Computed values

SiGe5N8 [R-3m]; PET-OMAD-S (machine-learned potential); mean atomic volume 10 Å3/atom
RuAl [R-3m]; PET-OMat-S (machine-learned potential); mean atomic volume 14 Å3/atom; vs measured: RuAl (Pm-3m): volume = 13.39 Å³/atom (diffraction)